{"formula": "MgB2GeN4", "sg": "I-42m", "xc": "SG4", "static dielectric constant κ": 11.2}
{"formula": "rhombohedral HgAl4As4S", "sg": "R3m", "xc": "PBEsol", "formation enthalpy [eV atom⁻¹]": -0.42}
{"formula": "trigonal LiTlTiF6", "sg": "P312", "case": "(0001)-plane biaxial strain: +3%", "xc": "r²SCAN", "strain energy per atom [meV per atom]": 3.902, "avg. in-plane stress (+ = tension) [GPa]": 1.603}
{"formula": "tetragonal MnNi5Cu2", "sg": "I4/mmm", "xc": "MACE-MPA-0 (machine-learned potential)", "B_0 [GPa]": 166}
{"formula": "cubic Mn3Ge", "sg": "Pm-3m", "case": "uniaxial strain ∥ [001]: +3%", "xc": "r²SCAN", "net magnetic moment μ [μB/atom]": 2.32, "experiment": "unstrained Mn3Ge (D0_22, I4/mmm): saturation moment per atom 0.23 μB (298 K, composition Mn3.4Ge)"}
{"formula": "orthorhombic CuPtO3", "sg": "Cmmm", "xc": "r2SCAN-L", "calculated band gap E_g [eV]": 0.00}
{"formula": "tetragonal TiNi2Ga", "sg": "P4/mmm", "case": "(001) in-plane biaxial strain of +1.6%, no out-of-plane cell relaxation", "xc": "LDA", "near-Fermi-level density of states (DOS, window half-width ≈ 0.2 eV) [states/eV per atom]": 0.839, "mean Fermi speed [10⁵ m/s]": 2.446}
{"formula": "rhombohedral Cd3Be5Se4Te4", "sg": "R3m", "xc": "PBEsol", "remark": "doubtful: the gap is so narrow that the bands may be inverted", "electron band mass [m₀]": 0.13}
{"formula": "hexagonal MgSc2GeO6", "sg": "P-6m2", "xc": "SevenNet-0 (machine-learned potential)", "softest optical mode frequency at q = 0 (negative if unstable) [1/cm]": -127.4}
{"formula": "trigonal Pt2Al3", "sg": "P-3m1", "xc": "vdW-DF3-opt1", "formation enthalpy [eV atom⁻¹]": -1.00, "experiment": "formation enthalpy -475 kJ/mol, or -0.9846 eV/atom (quoted from the de Boer and Pretorius compilations)"}
{"formula": "tetragonal Sr6CTeCl6", "sg": "P4/mmm", "case": "cell parameters taken from Ca6CTeCl6", "xc": "LDA", "near-Fermi-level density of states (DOS, window half-width ≈ 0.4 eV) [states/eV per atom]": 0.250}
{"formula": "orthorhombic La2Cu2O5", "sg": "Pbam", "case": "(001)-plane biaxial strain: -2.4%", "xc": "PBEsol", "mean atomic volume [Å³/atom]": 11.6, "experiment": "unstrained La2Cu2O5 (Pbam): volume 12.44 Å³/atom (10 K, diffraction)"}
{"formula": "tetragonal SrInAlS4", "sg": "P4/nbm", "xc": "SCAN0", "calculated direct gap E_g,dir [eV]": 4.583}
{"formula": "ZrTaAg8", "sg": "Cmmm", "xc": "MACE-MPA-0 (machine-learned potential)", "remark": "without LO-TO splitting", "ω_max(Γ) [1/cm]": 151}
{"formula": "USb2", "sg": "P4/nmm", "case": "+1% uniaxial strain along [100]", "xc": "r²SCAN", "net magnetic moment μ [μB/atom]": 0.00}
{"formula": "monoclinic Zr2MoSi2", "sg": "C2/m", "xc": "PBEsol", "softest optical mode frequency at q = 0 (negative if unstable) [1/cm]": 110.6}
{"formula": "trigonal NbTiMoS6", "sg": "P3m1", "case": "(0001)-plane biaxial strain: -2%", "xc": "GFN1-xTB (tight binding)", "remark": "doubtful: it relaxed to a cell whose proportions differ from the given one's by over 8%", "mean atomic volume [Å³/atom]": 16.1}
{"formula": "IrRh5Al8", "sg": "P2/m", "case": "+1.5% biaxial strain in the (001) plane", "xc": "PBEsol", "mean atomic volume [Å³/atom]": 14.9}
{"formula": "trigonal MgHgBeS3", "sg": "P3m1", "xc": "PBEsol", "mean atomic volume [Å³/atom]": 20.5}
{"formula": "orthorhombic Ni3Fe3Cu2", "sg": "Cmmm", "xc": "HSE06", "calculated band gap E_g [eV]": 0.00}
{"formula": "orthorhombic CoNiAs", "sg": "Pnma", "xc": "MACE-MPA-0 (machine-learned potential)", "formation enthalpy [eV atom⁻¹]": -0.21}
{"formula": "monoclinic La4VP2Se", "sg": "P2/m", "xc": "r²SCAN", "remark": "not the ground state", "average distance from the V site to its 6 nearest neighbors [Å]": 3.169}
{"formula": "CoNiSi4", "sg": "Pmmn", "case": "+3% biaxial strain in the (100) plane", "xc": "MACE-MPA-0 (machine-learned potential)", "mean atomic volume [Å³/atom]": 13.6}
{"formula": "orthorhombic NbZr2C2", "sg": "Immm", "xc": "r²SCAN", "mean atomic volume [Å³/atom]": 14.7}
{"formula": "rhombohedral KAlSnPbO6", "sg": "R3", "xc": "HSE12s", "calculated band gap E_g [eV]": 1.89}
{"formula": "orthorhombic Hf2ZrTi3Sn3", "sg": "Amm2", "xc": "HSE06", "near-Fermi-level density of states (DOS, window half-width ≈ 0.2 eV) [states/eV per atom]": 0.445}
{"formula": "trigonal As2Se3", "sg": "P-3m1", "xc": "PBEsol+D3(BJ)", "calculated band gap E_g [eV]": 0.15, "experiment": "As2Se3 (amorphous): optical gap 1.76 eV (Tauc plot)"}
{"formula": "trigonal SnGe2O6", "sg": "P-31m", "xc": "r²SCAN", "calculated direct gap E_g,dir [eV]": 2.327}
{"formula": "orthorhombic ordered Hf0.5Zr0.5Se5", "sg": "Amm2", "xc": "PET-OMat-S+D3(BJ) (machine-learned potential)", "mean atomic volume [Å³/atom]": 25.2}
{"formula": "body-centered cubic Nb", "case": "applied [110]–[001] shear of +1.8%", "xc": "SCAN", "near-Fermi-level density of states (DOS, window half-width ≈ 0.2 eV) [states/eV per atom]": 1.489, "mean Fermi speed [10⁵ m/s]": 5.742}
{"formula": "monoclinic ordered AlAs0.125P0.375Sb0.5", "sg": "C2", "xc": "HSE06", "calculated band gap E_g [eV]": 1.80}
{"formula": "TaCo2", "sg": "Fd-3m", "xc": "PBEsol", "mean atomic volume [Å³/atom]": 12.2, "experiment": "volume 12.59 Å³/atom (diffraction)"}